First-principles data

## BiMnO3 [R3m]
GGA-PBEsol results
net magnetic moment μ: 0.80 μ_B/atom
lab value: BiMnO3 (phase not stated): saturation moment per atom 0.72 μB (bulk, low temperature, per perovskite unit cell)

## YUO4 [P4/mmm], +0.8% (001) biaxial strain
MGGAC results
remark: doubtful
electronic density of states near the Fermi level (within about 0.2 eV): 0.147 states/eV per atom
spin polarization around the Fermi energy: 100 %

## Hf2Fe2Ir2TlGa [P-4m2]
GGA-PBEsol results
589 nm reflectivity: 55.76 %
n(589 nm): 4.152
589 nm extinction coefficient: 3.316
n(193 nm): 1.831
193 nm extinction coefficient: 2.375

## FeCoNi2 [I4/mmm], -2.4% (001) biaxial strain
GGA-PBEsol results
net magnetic moment μ: 1.39 μ_B/atom

## LaP2 [Fm-3m]
r²SCAN results
electronic density of states near the Fermi level (within about 0.2 eV): 1.026 states/eV per atom
⟨vF⟩: 5.393 10⁵ m/s

## tetragonal BaTiO3 [P4mm]
r²SCAN results
formation energy from the elements: -3.41 eV per atom
lab value: formation enthalpy -1660 kJ/mol (298 K, Barin's thermochemical tables)

## Mg3ZnSeS2Te [Pmm2], ordering with Pmm2 symmetry, 57% of pairs unlike
mBJ results
calculated energy band gap: 2.61 eV

## ordered AlTe0.5Se0.5 [P63mc]
PET-MAD-S 1.6+D3(BJ) (machine-learned potential) results
min. optical phonon freq. at Γ (imag. as negative): 19.54 cm-1

## Ca2ZnO3 [P-3m1]
LMBJ results
calculated direct band gap: 5.626 eV

## α-Bi2SeO5 [Aem2], +1.5% (010) biaxial strain
r2SCAN+D3(BJ) results
longest Se–X distance (X = first-shell neighbor): 1.721 Å
εzz (z normal to the (010) plane): -1.053 %

## Au8Zn2Ga [C2/m]
PET-MAD-S 1.6 (machine-learned potential) results
atomic volume: 17.1 Å3/atom

## MnCoSb3 [Cmmm]
r2SCAN+rVV10 results
net magnetic moment μ: 0.80 μ_B/atom

## Mg2Hf2Sc [I4/mmm]
SevenNet-0 (machine-learned potential) results
Voigt–Reuss–Hill shear modulus: 13.21 GPa
VRH Young's modulus: 37.25 GPa
elastic tensor component C11: 93.21 GPa
elastic tensor component C12: 66.17 GPa
elastic tensor component C13: 64.92 GPa
elastic tensor component C33: 67.02 GPa

## CoPtNi2Si5 [Imm2], under biaxial strain of +4.5% in the (001) plane, other dimensions fixed
TM results
electronic density of states near the Fermi level (within about 0.2 eV): 0.445 states/eV per atom

## WSnTe4 [Cm]
HSE results
electronic density of states near the Fermi level (within about 0.2 eV): 0.372 states/eV per atom

## SrSiF [R-3m]
HSE results
calculated energy band gap: 0.93 eV

## beta-WB [Cmcm], -0.8% uniaxial strain along [010]
BEEF-vdW results
calculated energy band gap: 0.00 eV
lab value: unstrained WB (Cmcm): band gap 0 eV (a metal, no gap)

## Y2NiGe3 [P6/mmm], +3% (11-20) biaxial strain
GGA-PBEsol results
electronic density of states near the Fermi level (within about 0.4 eV): 0.403 states/eV per atom
ΔE vs. the undeformed cell: 18.63 meV per atom
average in-plane normal stress (+ tensile, − compressive): 5.070 GPa

## Ca3WO6 [Fm-3m], under 3 GPa pressure
PBE0@PBE results
calculated energy band gap: 5.32 eV
lab value: Ca3WO6 (P21/c) at ambient pressure: band gap 3.6 eV (powder, diffuse reflectance)

## Sn2TaZrO6 [R3m]
r²SCAN results
volumetric mass density: 7.131 g/cm³
average nearest-neighbour interatomic distance: 2.072 Å
lattice constant a: 5.850 Å
lattice parameter c: 14.27 Å
Sn-site bond length averaged over the 6 nearest neighbours: 2.653 Å

## CFN [Imm2], under 2 GPa pressure
r2SCAN+D3(BJ) results
electron effective mass: 0.78 m0

## YbPd2Pt [P4/mmm]
SevenNet-0 (machine-learned potential) results
min. optical phonon freq. at Γ (imag. as negative): 71.02 cm-1

## B2 NiMn [Pm-3m], under biaxial strain of +1% in the (001) plane, other dimensions fixed
PBEsol+SOC results
calculated energy band gap: 0.00 eV
lab value: unstrained NiMn (L1_0, P4/mmm): band gap 0 eV (a metal, no gap)

## SiH4 [C2/c], under 8 GPa pressure
r2SCAN+D3(BJ) results
calculated energy band gap: 4.31 eV